Computed values

1. ordered KTa0.5Nb0.5O3 (Pm, monoclinic), -4.5% biaxial strain in the (001) plane, other dimensions held: GGA-PBE calculated band gap 1.7 eV; vs measured: unstrained KTa0.5Nb0.5O3 (alloy): band gap = 3.6 eV
2. ordered Ga1.5Al0.5O3 (Cm, monoclinic), +3% biaxial strain in the (001) plane: PBEsol+D3(BJ) calculated band gap 2.0 eV; vs measured: Ga1.5Al0.5O3 (alloy, monoclinic beta, C2/m): band gap = 5.15 eV (film, XPS energy loss onset)
3. AgCuIn2 (Pmm2, orthorhombic), at 16 GPa: LDA calculated band gap 0.0 eV
4. MgZnO2 (Pmn21): HSE06 calculated band gap 3.6 eV; vs measured: MgZnO2 (alloy, P63mc): band gap = 4.5 eV (film)
5. α-germanium selenide: GW (G0W0 from PBEsol) calculated band gap 1.1 eV; vs measured: band gap = 1.2 eV (optical)
6. ScGaP2O8 (P-4, tetragonal), +1% biaxial strain in the (001) plane: r²SCAN calculated band gap 5.7 eV
7. cubic strontium stannate (Pm-3m, cubic), at 16 GPa: GGA-PBEsol calculated band gap 2.5 eV; vs measured: SrSnO3 (perovskite, Pnma) at ambient pressure: optical gap = 4.06 eV
8. PdSe2 (Pa-3), -3% uniaxial strain along [111], other dimensions held: SCAN calculated band gap 0.0 eV; vs measured: unstrained PdSe2 (distorted pyrite-type orthorhombic, Pbca): band gap = 0.4 eV
9. Al3P2As (I-4m2, tetragonal): GGA-PBEsol calculated band gap 1.4 eV
10. BiSbTe3, two-dimensional structure, +1.5% uniaxial strain in its plane, at right angles to a shortest lattice vector, other dimensions held: TPSS calculated band gap 0.8 eV
11. Ti2MoWCN (Imm2, orthorhombic): optB88-vdW calculated band gap 0.0 eV
12. 1T-tin diselenide (P-3m1, trigonal), +2% uniaxial strain along [1-100], other dimensions held: HSE06@PBE calculated band gap 0.9 eV; vs measured: unstrained SnSe2 (P-3m1): band gap = 1.02 eV
13. Li4TiO4 (Cmcm), +4.5% shear strain between [001] and [010]: LDA calculated band gap 4.6 eV
14. BaSrHfPbO6 (F-43m), on the lattice of BaSrHfTiO6: GGA-PBEsol calculated band gap 3.7 eV
15. Li2NbPO6 (R3, rhombohedral): HSE06@PBE calculated band gap 5.1 eV
16. ordered InSe0.75S0.25 (R3m, rhombohedral), -2.4% biaxial strain in the (0001) plane: PBE+D3(BJ) calculated band gap 0.7 eV